Simulation summary

At the WC level, NaLi2Lu3S6 (C2/m) (remark: doubtful: it includes the strain energy of another functional's geometry) shows a formation energy from the elements of -1.9 eV/atom. At the DFT (r2SCAN) level, Ga4N2PAs (P3m1) shows a formation energy from the elements of -0.2 eV/atom. At the BEEF-vdW level, 4H-zinc sulfide (P63mc) shows a volume of 21 Å^3/atom. When it is measured, the volume is 19.81 Å³/atom (4-layer polytype, diffraction). According to r2SCAN+rVV10, Mn2GaB6 (R-3m) has a near-Fermi-level density of states (DOS, window half-width ≈ 0.2 eV) of 0.365 states/eV per atom, a DOS spin polarization near EF of 23.83 % and a highest spin magnetic moment among all atomic sites of 3.512 μ_B. According to DFT (LDA), Hf2Mn2Al3 (P6/mmm) (remark: not the ground state) has a near-Fermi-level density of states (DOS, window half-width ≈ 0.4 eV) of 0.952 states/eV per atom, a DOS spin polarization near EF of 8.42 % and a highest spin magnetic moment among all atomic sites of 1.820 μ_B. According to r2SCAN+D3(BJ), Sn3S2Se4 (P3m1) has a volume of 25 Å^3/atom. According to rev-vdW-DF2, SrPdF6 (R-3m) (remark: doubtful) has a directionally averaged hole effective mass (harmonic mean) of 4.766 m_0. According to DFT-PBEsol, CrGaV2O8 (C2/m) has a bulk modulus of 104 GPa. According to PBEsol+D3(BJ), RbKBr2F2 (Cmcm) (+1.5% biaxial strain in the (100) plane) has a volume of 24 Å^3/atom. According to BEEF-vdW, CuAu-ordered CuInS2 (P-4m2) (-0.5% biaxial strain in the (001) plane) (remark: without LO-TO splitting) has a highest Γ-point phonon frequency of 283 1/cm. Experimentally, unstrained CuInS2 (I-42d) has a highest zone-centre phonon of 328 cm⁻¹ (infrared spectroscopy). According to LAK, LaIrSiP (P4/nmm) has a volume of 21 Å^3/atom. At the HISS level, ordered In2.5Ga0.5S4 (I-4) (pressure: 8 GPa) shows a near-Fermi-level density of states (DOS, window half-width ≈ 0.4 eV) of 0.076 states/eV per atom. According to hybrid DFT (HSE06), D022 VPt3 (I4/mmm) (uniaxial strain ∥ [110]: +1.5%) has a net spin moment of 0.3 μ_B/atom. As measured, unstrained VPt3 (I4/mmm) has a saturation moment per atom of 0.025 μB (4.2 K, high-field magnetization to 150 kOe). According to DFT-PBEsol, InGa2As3 (Imm2) (remark: without LO-TO splitting) has a highest Γ-point phonon frequency of 258 1/cm. According to GW (G0W0 from PBEsol), V4Mo (R-3m) (pressure: 16 GPa) has a calculated band-gap energy of 0.0 eV. At the MS1 level, HfS (P63mc) shows a volume of 21 Å^3/atom. At the SevenNet-l3i5 (machine-learned potential) level, CsIF6 (R-3m) shows an arithmetic mean of the Voigt and Reuss shear moduli of 5.80 GPa, a polycrystalline Young's modulus (Hill) of 15.38 GPa, an elastic constant C11 of 29.01 GPa, an elastic constant C12 of 13.33 GPa, an elastic constant C13 of 5.51 GPa and an elastic constant C33 of 27.08 GPa. According to hybrid DFT (HSE06), Cs2TeBr4I2 (I4/mmm) has a crystallographic density Dx of 4.205 g cm⁻³, a mean NN distance of 3.060 angstrom, an a of 8.199 angstrom, a unit-cell edge length c of 11.36 angstrom and an average of the 8 shortest interatomic distances from the Cs site of 4.062 angstrom. According to r2SCAN+D3(BJ), Sc3In2GaN6 (P3m1) has a frequency of the lowest Γ-point optical mode (negative values denote imaginary frequencies) of 58.21 1/cm, a mean clamped-ion dielectric constant of 6.234 and a long-wavelength index of refraction (isotropic average) of 2.497. At the PET-MAD-S 1.6 (machine-learned potential) level, SnPb5C4Ge2 (P1) shows a formation energy from the elements of 1.0 eV/atom. According to MS0, Lu2TeS (R-3m) has a near-Fermi-level density of states (DOS, window half-width ≈ 0.2 eV) of 0.324 states/eV per atom and an average electron speed at the Fermi level of 3.951 10⁵ m/s. According to r2SCAN+D3(BJ), Hf2SnS6 (P-3m1) (at 1.5 GPa) has a calculated band-gap energy of 1.2 eV. At the hybrid DFT (HSE06) level, NbTaV (Imma) (shear strain of +3% between the [100] and [001] directions) shows a near-Fermi-level density of states (DOS, window half-width ≈ 0.2 eV) of 0.876 states/eV per atom, a total energy per atom referenced to zero strain of 1.866 meV/atom and a shear stress σs of 1.275 GPa. According to DFT-PBEsol, ZnCd4S2Se3 (R3m) (+2% biaxial strain in the (0001) plane, other dimensions held) has a total energy per atom referenced to zero strain of 7.587 meV/atom and an average in-plane stress (tensile positive) of 2.285 GPa.